HISS run on BaAg2TiF8 (space group P2/m, #10), neutral F vacancy defect (1-fold site), cell size N_atoms = 36 (remark: doubtful) finished: theoretical widest gap near the Fermi level = 2.877 eV
HSE06 run on Na2LiScCl6 (space group R3, #146), neutral Na vacancy defect (site 2 of 2), cell size N_atoms = 40 (remark: doubtful: the k-mesh, or the interpolation on it, may be too coarse) finished: theoretical widest gap near the Fermi level = 5.293 eV
HSE06 run on YMn3Al4O12 (space group Im-3, #204), substitutional Cd impurity at the Mn site, on 1 of 6 sublattice sites (remark: not the ground state; doubtful) finished: theoretical widest gap near the Fermi level = 2.871 eV, theoretical gap between filled and empty levels = 0.829 eV, net spin moment of the cell = 19 μB
PBEsol run on Mg3CdZn2O6 (space group C222), neutral Mg interstitial, 24-atom cell finished: theoretical widest gap near the Fermi level = 0.827 eV, theoretical gap between filled and empty levels = 0.827 eV
PBEsol run on La2FeAlO6 (space group I4/m), neutral Al vacancy, 40-atom cell (remark: not the ground state) finished: theoretical widest gap near the Fermi level = 0.760 eV, theoretical gap between filled and empty levels = 0.000 eV
HSE06 run on Mg2Si2P3As (space group C2, #5), substitutional Te impurity at the P site (site 2 of 2), on 1 of 12 sublattice sites finished: theoretical widest gap near the Fermi level = 1.727 eV, theoretical gap between filled and empty levels = 0.000 eV
r²SCAN+rVV10 run on NiBiF5 (space group C2/c, #15), substitutional O impurity at the F site (site 1 of 3), on 1 of 20 sublattice sites (remark: not the ground state; doubtful: this method may have relaxed the cell to another structure than the given one) finished: theoretical widest gap near the Fermi level = 1.772 eV, theoretical gap between filled and empty levels = 0.553 eV
HSE06 run on NaHCN2 (space group Pbcm, #57), substitutional Ga impurity at the C site, on 1 of 8 sublattice sites finished: theoretical widest gap near the Fermi level = 2.349 eV, theoretical gap between filled and empty levels = 2.349 eV, net spin moment of the cell = 1 μB, largest spin moment on one atom = 0.618 μB
r²SCAN run on GaBNP, Ge substituting for Ga in a sheet, 1 in 8 finished: theoretical widest gap near the Fermi level = 1.466 eV, theoretical gap between filled and empty levels = 0.000 eV
optB88-vdW run on KNa2Cu3P2 (space group R-3m, #166) finished: theoretical widest gap near the Fermi level = 0.625 eV, theoretical gap between filled and empty levels = 0.625 eV
r²SCAN run on Cr3GaHfSe8 (space group R3m, #160) finished: theoretical widest gap near the Fermi level = 0.241 eV, theoretical gap between filled and empty levels = 0.241 eV
LDA run on Mg2Cd2S3Te (space group R3m, #160), neutral Te vacancy defect, cell size N_atoms = 32 finished: theoretical widest gap near the Fermi level = 0.315 eV, theoretical gap between filled and empty levels = 0.315 eV
HSE06 run on Sr3SbBr3 (space group Pm-3m, #221), substitutional Bi impurity at the Sb site, on 1 of 4 sublattice sites finished: theoretical widest gap near the Fermi level = 2.251 eV, theoretical gap between filled and empty levels = 2.251 eV
r²SCAN run on zinc-blende MgSe, substitutional Ni impurity at the Mg site, on 1 of 27 sublattice sites (remark: doubtful: the run may have ended in a false, metastable or unconverged electronic or spin state) finished: theoretical widest gap near the Fermi level = 1.783 eV, theoretical gap between filled and empty levels = 0.000 eV [expt.: undoped MgSe (zincblende, F-43m): band gap 4.0 eV]
mBJ run on GaAl6BN8 (space group F-43m), neutral Li interstitial, 32-atom cell (remark: doubtful: the moment doesn't fit the electron count, so bands are partly filled on this k-mesh) finished: theoretical widest gap near the Fermi level = 2.520 eV, theoretical gap between filled and empty levels = 0.000 eV
GW (G₀W₀@r²SCAN) run on chalcopyrite CuAlSe2 (space group I-42d, #122) finished: theoretical widest gap near the Fermi level = 1.856 eV, theoretical gap between filled and empty levels = 1.856 eV [expt.: band gap 2.6 eV]
HSE06 run on SrCaTe4 (space group P4/nbm, #125) finished: theoretical widest gap near the Fermi level = 0.805 eV, theoretical gap between filled and empty levels = 0.805 eV
HSE06+D3(BJ) run on Ga5Al3Se4S4 (space group P3m1), neutral S vacancy (site 2 of 4), 48-atom cell finished: theoretical widest gap near the Fermi level = 1.205 eV, theoretical gap between filled and empty levels = 1.205 eV
HSE06 run on hexagonal ZnS finished: theoretical widest gap near the Fermi level = 3.352 eV, theoretical gap between filled and empty levels = 3.352 eV [expt.: band gap 3.87 eV]
LAK run on CsAgPSe3 (space group P21/c) finished: theoretical widest gap near the Fermi level = 2.042 eV, theoretical gap between filled and empty levels = 2.042 eV [expt.: band gap 2.55 eV (powder, 295 K, diffuse reflectance)]
CAM-B3LYP+SOC run on Ga8Al4As2BiSb9 (space group Cm, #8), distant pair finished: theoretical widest gap near the Fermi level = 1.829 eV, theoretical gap between filled and empty levels = 1.829 eV
PBEsol+U run on CaMgS2O8 (space group P-3m1), Cu substituting for Mg, 1 in 6 finished: theoretical widest gap near the Fermi level = 4.677 eV, theoretical gap between filled and empty levels = 1.057 eV
PBEsol run on Ga6N3P2As (space group C222, #21), substitutional Se impurity at the P site, on 1 of 4 sublattice sites finished: theoretical widest gap near the Fermi level = 0.403 eV, theoretical gap between filled and empty levels = 0.000 eV
r²SCAN+D4+SOC run on LaAuS2 (space group Pnnm, #58), substitutional Cl impurity at the S site, on 1 of 16 sublattice sites finished: theoretical widest gap near the Fermi level = 1.631 eV, theoretical gap between filled and empty levels = 0.000 eV